r²SCAN run on WSTe, sheet (remark: doubtful) finished: VBM depth below vacuum = 4.42 eV
r²SCAN run on tetragonal WSi2 (space group I4/mmm) finished: N(E) within ~0.4 eV of E_F = 0.101 states/eV per atom
PBE run on Pd2SiGe (space group No. 26), superlattice period 1 + 1 finished: ΔE_f = -0.48 eV per atom
LDA run on Co2Ir2NiCu3 (space group No. 3), superlattice period 1 + 1 finished: theoretical band gap E_g = 0.00 eV
PBEsol run on MgZnO2 (space group P-4m2), 1 + 1 superlattice finished: atomic volume = 11.9 Å³/atom
PBEsol run on CoIr (space group P-6m2), 1 + 1 superlattice (remark: not the ground state; doubtful) finished: magnetization M = 0.86 μB per atom
r²SCAN run on MoVSe4 (space group P-6m2) finished: largest single-site spin moment (m_max) = 1.078 Bohr magnetons
PBE+D3 run on Ba4TeSe3 (space group No. 221) finished: hole effective mass (harmonic mean over directions) = 0.424 m₀
PBE run on LaLuY2O6 (space group No. 156), superlattice period 1 + 1 finished: hole effective mass (harmonic mean over directions) = 1.216 m₀
PBE run on NbW (space group No. 129), superlattice period 2 + 2 finished: N(E) within ~0.4 eV of E_F = 0.651 states/eV per atom
MACE-MPA-0 (machine-learned potential) run on A15 Nb3Sn (space group No. 223) finished: ΔE_f = -0.20 eV per atom [experiment: NbSn0.3333 (alloy, Pm-3n): formation enthalpy -21.59 kJ/mol, or -0.1678 eV/atom (298 K, Knudsen effusion mass spectrometry at high temperature)]
GW (G0W0 from PBE) run on Al2B2N2AsP (space group No. 156), superlattice period 1 + 1 finished: theoretical band gap E_g = 1.36 eV